Computed values

[rVV10+U] CoNiO₄, 2D sheet: maximum local spin moment = 1.186 μB
[PBE] HfTi3O8 (space group P2): volume = 11 Å³ per atom
[WC] orthorhombic Ni₂InSb (space group Pmn2₁, No. 31), +1.5% strain along [010], no Poisson relaxation: density of states within about 0.2 eV of the Fermi energy = 0.408 states/eV per atom
[r²SCAN] hexagonal ordered Sn₀.₅Ge₀.₅ (space group P6₃/mmc, No. 194): density of states within about 0.2 eV of the Fermi energy = 0.496 states/eV per atom, average Fermi velocity = 10.18 10⁵ m/s, polycrystalline shear modulus in the Voigt-Reuss-Hill approximation = 20.91 GPa, Hill Young's modulus EH = 56.11 GPa, E − EWZ = 258.4 meV per atom, Poisson's ratio νH in the Hill approximation = 0.342
[RPBE] hexagonal Ta₉Co₂S₆ (space group P6̄2m, No. 189), biaxially strained by +1.5% in the (0001) plane, cell otherwise fixed: density of states within about 0.4 eV of the Fermi energy = 0.512 states/eV per atom
[HSE06] orthorhombic In₂AlN₃ (space group Immm, No. 71): calculated minimum vertical band gap = 2.349 eV
[PBE+D3] rhombohedral KIO₃ (space group R3m, No. 160), input structure: R3, No. 146: volume = 18 Å³ per atom; vs expt.: KIO3 (P1): volume 17.76 Å³/atom (diffraction)
[MACE-MPA-0 (machine-learned potential)] tetragonal Ba₂PbHfO₆ (space group P4/mmm, No. 123): polycrystalline shear modulus in the Voigt-Reuss-Hill approximation = 71.15 GPa, Hill Young's modulus EH = 179.8 GPa, single-crystal elastic constant C11 = 237.8 GPa, single-crystal elastic constant C12 = 72.37 GPa, single-crystal elastic constant C13 = 72.28 GPa, single-crystal elastic constant C33 = 233.3 GPa
[PBE] tetragonal ordered Hf₀.₂₅Zr₀.₂₅Ti₀.₅O₂ (space group I4̄, No. 82), biaxial ε∥ = +1%, (001) plane: elastic strain energy = 2.755 meV per atom, average in-plane stress (tensile positive) = 4.289 GPa
[optB88-vdW] rhombohedral InNbS₄ (space group R3̄m, No. 166): density of states within about 0.2 eV of the Fermi energy = 0.449 states/eV per atom
[GFN1-xTB (tight binding)] PtSe₂, 2D sheet, uniaxial strain of -0.5% in the sheet plane, transverse to the shortest primitive vector (remark: without LO-TO splitting): ω_max(Γ) = 219 cm⁻¹
[PBE+D3(BJ)] Zr2SSe3 (space group P3m1): E_form = -1.4 eV atom⁻¹
[PBE] monoclinic In₂GaSb₃ (space group Pm, No. 6), uniaxial strain ∥ [001]: -1.5%: volume = 34 Å³ per atom
[PET-OMat-S (machine-learned potential)] PdRu3Ge4 (space group Pm): K0 = 164 GPa
[PBE] orthorhombic TiAl₃ (space group Imm2, No. 44): lattice parameter a = 2.891 Å, b-axis lattice constant = 9.222 Å, unit-cell edge length c = 4.863 Å, density = 3.300 g cm⁻³, avg. NN distance rNN = 2.804 Å; vs expt.: TiAl3 (I4/mmm): density 3.4 g/cm³
[PBE0@PBE] trigonal ordered Ba₀.₅Ca₀.₅Sb₂O₆ (space group P3̄1m, No. 162): calculated energy gap = 5.4 eV
[HSE06@PBE] orthorhombic GeS (space group Pnma): calculated minimum vertical band gap = 1.773 eV; vs expt.: smallest direct gap 1.59 eV (single crystal, 295 K, photoreflectance)
[PBE+D3(BJ)] monoclinic MoReS₄ (space group C2/m, No. 12), uniaxial strain ∥ [001]: +2%: volume = 17 Å³ per atom
[GW (G₀W₀@PBE)] trigonal ordered In₀.₇₅Ga₀.₂₅Se₀.₅S₀.₅ (space group P3m1, No. 156), biaxial ε∥ = +3%, (0001) plane: calculated minimum vertical band gap = 0.380 eV
[MACE-MPA-0 (machine-learned potential)] cubic Sr₂SbPO₆ (space group Fm3̄m, No. 225): K0 = 131 GPa
[HSE06@PBE] monoclinic ordered GeS₀.₅Se₀.₂₅Te₀.₂₅ (space group Pm, No. 6), biaxially strained by +3% in the (001) plane, cell otherwise fixed: calculated minimum vertical band gap = 1.294 eV
[PBE] monoclinic NbWRu₂O₈ (space group P2/m, No. 10), biaxial ε∥ = +0.8%, (100) plane: density of states within about 0.4 eV of the Fermi energy = 0.596 states/eV per atom, elastic strain energy = 0.850 meV per atom, average in-plane stress (tensile positive) = 1.311 GPa
[PBE] EuGa3Al (space group I4mm), +1.6% uniaxial strain along [001]: calculated energy gap = 0.0 eV
[GFN1-xTB (tight binding)] NbWS₄, 2D sheet, both in-plane lattice constants changed by +1.5% (remark: without LO-TO splitting): ω_max(Γ) = 397 cm⁻¹
[MACE-MPA-0 (machine-learned potential)] rhombohedral RbAgBrI (space group R3m, No. 160): volume = 36 Å³ per atom
[HSE06@PBE] tetragonal Ba₂AlTaO₆ (space group P4/mmm, No. 123): calculated energy gap = 2.8 eV
[PBEsol] cubic CsHgF₃ (space group Pm3̄m, No. 221), with the lattice vectors of CsPbF₃: Poisson's ratio νH in the Hill approximation = 0.290, polycrystalline longitudinal elastic wave velocity vl = 2.634 km/s, transverse wave speed cT in a polycrystalline solid = 1.432 km/s, elastic Debye temperature θD = 168.9 K
[PET-OMAD-S (machine-learned potential)] orthorhombic W₂Ta₃ (space group Fmmm, No. 69), -3% strain along [100], no Poisson relaxation: elastic strain energy = 15.39 meV per atom, stress along the uniaxial loading direction (positive for tension) = -10.19 GPa
[PBEsol] Ba3ZrTi2O9 (space group Pmm2), +2% uniaxial strain along [001], other dimensions held: avg. NN distance rNN = 2.114 Å, d_min(Ti–first shell) = 1.814 Å, maximum distance from Ti to its first-shell neighbors = 2.035 Å
[PBEsol] Al4PAs2Sb (space group Pmm2), +3% biaxial strain in the (001) plane, other dimensions held (remark: doubtful): orientationally averaged effective hole mass (harmonic average) = 0.379 m_e
[BLYP] tetragonal MnFePt₆ (space group P4/mmm, No. 123): density of states within about 0.2 eV of the Fermi energy = 0.849 states/eV per atom, spin polarization near the Fermi level = 0.95 %, maximum local spin moment = 3.929 μB
[PBE] orthorhombic ordered Ba₀.₅Ca₀.₅TiO₃ (space group Amm2, No. 38) (remark: doubtful): CBM effective mass = 0.75 m_e